Computed values

Within GGA-PBEsol, Ag3AsO4 [P-43n] (-3% biaxial strain in the (001) plane) is found to have a volume of 13.9 Å³/atom. Experiment gives unstrained Ag3AsO4 (P-43n) a volume of 14.31 Å³/atom (diffraction).
Rh5Ni3 [Cmmm] was studied in MACE-MPA-0 (machine-learned potential), where its volume equals 13.2 Å³/atom.
Within r²SCAN, Hf4CoNi3Ge4 [I-42m] (-1% biaxial strain in the (001) plane) is found to have a volume of 15.1 Å³/atom.
Within r²SCAN, Cd3SnMgSe5 [R3m] is found to have a volume of 23.4 Å³/atom.